First-principles data

vdW-DF-cx gives LaY3O8 (Cm, monoclinic) a calculated electronic band gap of 2.53 eV. In experiments on TaAl (phase not stated), the band gap is 0 eV (metallic, no gap). r²SCAN gives TaAl (P-6m2) a calculated electronic band gap of 0.00 eV. As measured, unstrained NbN (Fm-3m) has a band gap of 0 eV (a metal, no gap). HSE12 predicts that anti-NiAs-type NbN (+0.8% uniaxial strain along [0001]) has a calculated electronic band gap of 0.00 eV. Experimentally, SiSe2 (phase not stated) has a band gap of 2.4 eV. PBEsol gives SiSe2 (I-42d, tetragonal) a calculated electronic band gap of 2.26 eV. In experiments on GaPO4 (P3121), the band gap is 7.1 eV. PBEsol gives GaPO4 (I-4, tetragonal) a calculated electronic band gap of 4.79 eV. M08-HX predicts that MgCd2O3 (P-3m1, trigonal) (+1.5% biaxial strain in the (0001) plane) has a calculated electronic band gap of 5.21 eV. HSEsol gives half-Heusler ScAuSn (-3% uniaxial strain along [001], other dimensions held) a calculated electronic band gap of 0.19 eV. HSE06 predicts that ZnWO4 (P2/c, monoclinic) (+1.2% uniaxial strain along [001]) has a calculated electronic band gap of 4.41 eV. HSE06 gives Sn5GeSi3C (Cm, monoclinic) (-3% biaxial strain in the (001) plane) a calculated electronic band gap of 0.00 eV. LC-ωPBE predicts that Sr2ScTaO6 (R-3, rhombohedral) has a calculated electronic band gap of 10.66 eV. PBEsol predicts that Re2GaC (R3m, rhombohedral) has a calculated electronic band gap of 0.00 eV. DSH gives Sr2HgO3 (R-3m) (on the lattice of Ba2HgO3) a calculated electronic band gap of 4.47 eV.